r2SCAN+D3(BJ) predicts that S4SnZr (No. 8) has an atomic volume of 23.0 Å3/atom.
r²SCAN gives As5BGa4 (No. 119) an atomic volume of 20.8 Å3/atom.
GGA-PBEsol gives ZnCd3O2S2 (C2) an atomic volume of 18.5 Å3/atom.
HSE06 predicts that V3Ru (Immm) has an atomic volume of 13.0 Å3/atom.
GFN1-xTB (tight binding) gives Si3Sn (No. 115) (uniaxially strained by +3% along [100]) an atomic volume of 24.4 Å3/atom.
GGA-PBEsol gives As3Ga3In2P2 (No. 44) (+1% isotropic strain within the (001) plane) an atomic volume of 23.9 Å3/atom.
MACE-MPA-0 (machine-learned potential) gives GeSi (No. 187) (+0.5% isotropic strain within the (0001) plane) an atomic volume of 22.0 Å3/atom.
GGA-PBEsol gives CaOSnY2 (No. 123) an atomic volume of 21.0 Å3/atom.
HSE03 gives CaIn2Ni (No. 63) an atomic volume of 21.5 Å3/atom.
r²SCAN gives Ga5N2Sb3 (No. 44) an atomic volume of 18.9 Å3/atom.
r2SCAN+SOC gives CuNi4Ta (No. 216) an atomic volume of 11.7 Å3/atom.
HSE06 gives HgMg3Te4 (No. 215) (uniaxially strained by -1.5% along [001]) an atomic volume of 34.0 Å3/atom.
Experimentally, unstrained AgAlSe2 (I-42d) has a volume of 23.83 Å³/atom (diffraction). PET-OMat-S (machine-learned potential) gives AgAlSe2 (No. 156) (-1% isotropic strain within the (0001) plane) an atomic volume of 21.7 Å3/atom.
HISS predicts that Fe4Ir (I4/m) (+3% uniaxial strain along [110]) has an atomic volume of 13.1 Å3/atom.
In the lab, TiCu2Al (Fm-3m) shows a volume of 13.66 Å³/atom (diffraction). LDA gives TiCu2Al (Fm-3m) an atomic volume of 12.8 Å3/atom.
r²SCAN predicts that AuCu3Hg4 (P4/mmm) has an atomic volume of 17.1 Å3/atom.